## Cu3KP2Rb2 (R-3m, #166)
DFT (PBEsol) results
reciprocal of the direction-averaged inverse hole effective mass: 1.100 m₀
modulus of rigidity (Hill average): 9.50 GPa
isotropic Young's modulus in the Voigt–Reuss–Hill (VRH) scheme: 25.54 GPa
C11: 43.32 GPa
C12: 12.85 GPa
C13: 21.26 GPa

## (11-20) Cl6CsMnV surface (P312, #149), 6.3 Å thick film
HSE06 hybrid DFT results
electron affinity (EA): 4.41 eV

## AgBaSbSe3 (P21/m, #11)
DFT (PBEsol) results
remark: doubtful
mean electronic dielectric constant ε_∞: 11.12
long-wavelength refractive index n_∞ averaged over polarisation directions: 3.335

## Cl4Cs2I2Te (I4/mmm, #139)
DFT (PBEsol) results
E_form: -1.27 eV atom⁻¹

## Rh3Zn (P63/mmc, #194), neutral zinc vacancy defect (VZn), 24-atom host supercell
HSE06 hybrid DFT results
electronic DOS in a window of about ±0.4 eV centered on the Fermi energy: 0.682 states/eV per atom

## SrCaSi4 (I-4m2), (100) surface, 8.6 Å film
r²SCAN+SOC results
electron work function: 3.22 eV

## PdAu2Zn6 (C2/m), (100) surface, 4.2 Å film
DFT-LDA results
remark: doubtful: it includes the strain energy of another functional's geometry
surface energy: 1.83 J m-2

## HfN2Zn (I-42d, #122), neutral zinc-on-hafnium antisite defect (ZnHf), 32-atom host supercell
r²SCAN+rVV10 results
total spin magnetic moment of the cell: 2 μ_B
max. atomic spin moment m_s: 0.288 μ_B

## Co10MoWSi8 (I4/mmm)
BEEF-vdW results
remark: doubtful: it includes the strain energy of another functional's geometry
formation energy referenced to the P4/mmm phases of Co5WSi4 and Co5MoSi4: -0.935 meV atom⁻¹

## (1 0 1) Ge2Ni2Sr surface (I4/mmm, #139), 15.3 Å thick film
r²SCAN+rVV10 results
electron work function: 4.42 eV

## BaAl2O4 (barium aluminate) (Ama2, #40), neutral aluminum vacancy defect (VAl), 42-atom host supercell
r2SCAN meta-GGA results
average outward relaxation of the first-neighbor shell around the defect: 0.172 Å
greatest distance moved by any host atom: 1.129 Å

## NiSiTa (R-3m, #166)
r2SCAN meta-GGA results
electronic DOS in a window of about ±0.2 eV centered on the Fermi energy: 0.518 states/eV per atom

## Pd5Si (Cmcm, #63)
HSE06 hybrid DFT results
electronic DOS in a window of about ±0.4 eV centered on the Fermi energy: 0.433 states/eV per atom

## In2AlP2As (P3m1), Cd substituting for In (site 1 of 4), 1 in 16
HSE06 hybrid DFT results
remark: doubtful
theoretical width of the largest electronic gap close to E_F: 1.174 eV
total spin magnetic moment of the cell: 0.000 μ_B
max. atomic spin moment m_s: 0.000 μ_B

## Al2AuZr2 (C2/m, #12), substitutional cadmium on the gold site (CdAu), 1 of 6 replaced
OFR2 results
electronic DOS in a window of about ±0.4 eV centered on the Fermi energy: 0.604 states/eV per atom

## Ti5MnIr6 (Immm), Zr substituting for Ti (next to 8 Ir), 1 in 10
DFT (PBEsol) results
substitutional energy: 0.98 eV

## Ge2S2Te (Cc, #9), substitutional tin on the germanium site (SnGe) (4-fold site), 1 of 12 replaced
HSE06 hybrid DFT results
remark: doubtful: it includes the strain energy of another functional's geometry
substitutional energy: -0.08 eV

## wolframite-type nickel molybdate (P2/c, #13)
DFT (PBEsol) results
remark: not the ground state
theoretical gap between the highest occupied and lowest unoccupied levels: 0.097 eV
theoretical width of the largest electronic gap close to E_F: 0.420 eV
experiment: band gap = 1.7 eV (polycrystal, 295 K, optical reflectance edge)

## A15 Mo3Pt, substitutional gallium on the platinum site (GaPt), 1 of 8 replaced
HSE06 hybrid DFT results
electronic DOS in a window of about ±0.4 eV centered on the Fermi energy: 0.738 states/eV per atom

## Ti5Nb5Si6 (Cm), neutral Si vacancy (site 1 of 4), 48-atom cell, from the pure elements
r2SCAN meta-GGA results
ΔE_f: 3.83 eV

## F5NaORb2Zr (I4mm, #107)
DFT (PBEsol) results
volume: 16.1 Å3/atom

## CaMg3Mo4O16 (C2)
TM results
theoretical E_g: 2.73 eV

## Ni4P2Ta (P42/mnm, #136)
GAM results
remark: doubtful: it includes the strain energy of another functional's geometry
E_form: -0.63 eV atom⁻¹

## S2SnSr (P21/m, #11)
r2SCAN meta-GGA results
theoretical minimum direct energy gap: 0.745 eV

## Mo3S2Te6W (P3m1, #156), substitutional antimony on the tellurium site (SbTe) (site 5 of 6), 1 of 18 replaced
MS1 results
remark: doubtful: it includes the strain energy of another functional's geometry
substitutional energy: 0.85 eV

## PtRh3Y4 (P4/mmm, #123), substitutional aluminum on the platinum site (AlPt), 1 of 4 replaced
OFR2 results
electronic DOS in a window of about ±0.4 eV centered on the Fermi energy: 0.527 states/eV per atom

## chalcopyrite copper aluminum ditelluride
r²SCAN+D3(BJ) results
volume: 26.9 Å3/atom

## (11-20) GaHPRb surface (P3m1, #156), 7.9 Å thick film
HISS results
theoretical E_g: 2.58 eV

## Br2Cl4Cs2Ge (I4/mmm, #139)
DFT (PBEsol) results
E_form: -1.45 eV atom⁻¹

## CaRuZn (C2/m, #12)
r2SCAN meta-GGA results
cell length a: 9.247 Å
length of lattice vector b: 5.453 Å
c-axis length: 5.145 Å

## hexagonal C40 titanium disilicide, substitutional tantalum on the titanium site (TaTi), 11.1% Ta-doped
DFT-LDA results
electronic DOS in a window of about ±0.4 eV centered on the Fermi energy: 0.381 states/eV per atom

## (0 1 0) Ca6S5 surface (C2/m, #12), 17.9 Å thick film
DFT-LDA results
valence band maximum below the vacuum level: 3.18 eV